Simulation summary

Al$_7$Mo$_6$ in R-3m, no. 166 was studied in GGA-PBEsol, where its unit-cell edge length a equals 5.011 Å, its cell parameter along the c axis equals 26.30 Å, its ρ$_{calc}$ equals 6.661 g/cm3, its avg. NN distance r$_{NN}$ equals 2.535 Å, its min. Al–1NN distance equals 2.471 Å and its maximum first-shell Al–neighbour separation r$_{max}$ equals 2.980 Å. Within PET-MAD-S 1.6 (machine-learned potential), ordered AlSb$_{0.25}$As$_{0.75}$ in P-43m, no. 215 (under biaxial strain of +2.25% in the (001) plane) is found to have a strain energy E$_s$ of 6.835 meV atom⁻¹ and a mean biaxial stress (tension positive) of 2.001 GPa. Sb$_4$Ta$_3$Zr$_3$ in Amm2, no. 38 was studied in GGA-PBE, where its enthalpy of formation equals -0.17 eV/atom. Within r²SCAN+rVV10, Cd$_2$MgSeTe$_2$ in P3m1, no. 156 is found to have a CBM effective mass of 0.12 m0. Within GGA-PBEsol, ZnO in P42/mnm (+2% biaxial strain in the (001) plane) is found to have an out-of-plane strain ε$_⊥$ for the (001) orientation of -2.046 %. Mo$_2$O$_7$TeVW in Cm, no. 8 was studied in DFT-LDA, where its mean density of states in a window of roughly ±0.4 eV centred on E$_F$ equals 0.180 states/eV per atom. CrN$_3$NbTi in P-3m1, no. 164 (0% unlike-species pairs, P-3m1 ordering) was studied in HSE, where its computed band gap E$_g$ equals 0.00 eV. Within DFT-LDA, AlInN$_3$Sc in C2/m, no. 12 (under biaxial strain of -3.6% in the (100) plane) (remark: doubtful) is found to have a m$_h$* (harmonic average over directions) of 0.448 m0 and a strain energy E$_s$ of 38.30 meV atom⁻¹. YPbPS in P4/mmm (-1.2% biaxial strain in the (001) plane) was studied in SevenNet-0 (machine-learned potential), where its V/N equals 24.0 Å³ per atom. Within optB88-vdW, B$_6$N$_5$P in R32, no. 155 (under 1 GPa pressure) is found to have a CBM effective mass of 0.69 m0. Within EAM (force field), Fe$_3$Ni$_4$ in C2/m, no. 12 (under biaxial strain of -3% in the (100) plane) is found to have a V/N of 10.4 Å³ per atom. AlBN$_2$ in P3m1, no. 156 (under biaxial strain of -1.5% in the (0001) plane) was studied in HSE, where its computed band gap E$_g$ equals 5.24 eV. NbS$_2$Sn in P6$_3$/mmc, no. 194 (under 4.5 GPa pressure) was studied in r²SCAN, where its unit-cell edge length a equals 3.281 Å, its cell parameter along the c axis equals 17.16 Å, its ρ$_{calc}$ equals 5.726 g/cm3, its avg. NN distance r$_{NN}$ equals 2.523 Å, its min. Nb–1NN distance equals 2.454 Å and its maximum first-shell Nb–neighbour separation r$_{max}$ equals 2.454 Å. Measurements on NbS2Sn (P63/mmc) at ambient pressure find a = 3.324, c = 17.37 Å (diffraction) and a density of 5.51 g/cm³ (X-ray density, X-ray powder diffraction). BaO$_2$Zn in P3$_1$21, no. 152 (under biaxial strain of +0.75% in the (0001) plane) was studied in rigid-ion Morse (force field), where its strain energy E$_s$ equals 0.661 meV atom⁻¹ and its mean biaxial stress (tension positive) equals 0.842 GPa. Within GFN1-xTB (tight binding), an isolated sheet of ordered W$_{0.5}$Mo$_{0.5}$S$_2$ (-2% in-plane uniaxial strain perpendicular to the shortest lattice vector) is found to have a strain energy E$_s$ of 3.737 meV atom⁻¹ and a uniaxial membrane stress (negative in compression) of -2.022 N/m. Within AM05, ordered PtIn$_{1.5}$Al$_{0.5}$ in Cmmm, no. 65 is found to have a V/N of 20.6 Å³ per atom. Within DFT-LDA, ordered Mg$_{0.25}$Zn$_{0.75}$O in Cm, no. 8 (under biaxial strain of +1.2% in the (100) plane) (remark: doubtful: it includes the strain energy of another functional's geometry) is found to have a strain energy E$_s$ of 5.911 meV atom⁻¹. Within PET-MAD-S 1.6 (machine-learned potential), ordered Al$_{0.25}$In$_{0.25}$Ga$_{0.5}$Sb in P-4m2, no. 115 (under biaxial strain of -1.5% in the (100) plane) is found to have a V/N of 29.9 Å³ per atom. Within r²SCAN, HfSiTa in P3$_2$12, no. 153 is found to have a V/N of 17.6 Å³ per atom. Within GGA-PBE, TaWMo2Si8 in I-4m2 (+2% biaxial strain in the (001) plane) is found to have an out-of-plane strain ε$_⊥$ for the (001) orientation of -0.726 %. La3Al2GaO9 in P-3m1 was studied in GGA-PBE, where its enthalpy of formation equals -3.08 eV/atom. Within GFN1-xTB (tight binding), As$_2$Ga$_2$InP in Imm2, no. 44 is found to have a Θ$_D$ (elastic) of 277.7 K. AuAlO2 in R-3m was studied in MACE-MPA-0 (machine-learned potential), where its C44 equals 43.43 GPa, its Voigt-Reuss-Hill Poisson ratio ν$_{VRH}$ equals 0.310, its longitudinal wave velocity of the polycrystalline aggregate equals 5.330 km/s, its polycrystalline transverse sound velocity equals 2.799 km/s and its Θ$_D$ (elastic) equals 412.5 K. CaMn$_2$S$_3$ in P-3m1, no. 164 was studied in PBE+D2 (remark: doubtful: it includes the strain energy of another functional's geometry), where its enthalpy of formation equals -1.11 eV/atom. Within PET-MAD-S 1.6 (machine-learned potential), Heusler Cu$_2$InLu in Fm-3m, no. 225 (under 15 GPa pressure) is found to have a lowest optical-branch frequency at the BZ center (negative for an imaginary mode) of 154.3 1/cm. Within GGA-PBEsol, C$_4$Ta$_2$TiV in Pmmm, no. 47 (under biaxial strain of +1.6% in the (010) plane) is found to have a V/N of 10.6 Å³ per atom. Within WC, CuNi$_3$ in Pmmm, no. 47 is found to have a mean density of states in a window of roughly ±0.2 eV centred on E$_F$ of 1.457 states/eV per atom, an average v$_F$ of 1.933 10⁵ m/s, a spin polarization P close to the Fermi level of -72.04 % and a maximum local spin moment of 0.572 μ_B. Within GGA-PBEsol, ordered GaSb$_{0.75}$As$_{0.25}$ in P-43m, no. 215 (uniaxial strain ε = -1% along [001]) is found to have a mean density of states in a window of roughly ±0.2 eV centred on E$_F$ of 0.020 states/eV per atom, a strain energy E$_s$ of 0.541 meV atom⁻¹ and a stress along the uniaxial loading direction (positive for tension) of -0.588 GPa. Within GGA-PBEsol, ordered MgS$_{0.5}$Te$_{0.5}$ in P3m1, no. 156 is found to have a computed lowest direct band-gap energy E$_{dir}$ of 1.542 eV. Within MS2, BaO$_6$PbZr$_2$ in Pmm2, no. 25 is found to have a computed lowest direct band-gap energy E$_{dir}$ of 3.816 eV. Cu3S4 in Fd-3m was studied in SCAN (remark: doubtful: it includes the strain energy of another functional's geometry), where its enthalpy of formation equals -0.10 eV/atom. fluorite-type ScH2 in Fm-3m was studied in DFT-LDA, where its mean density of states in a window of roughly ±0.2 eV centred on E$_F$ equals 0.246 states/eV per atom and its average v$_F$ equals 5.419 10⁵ m/s.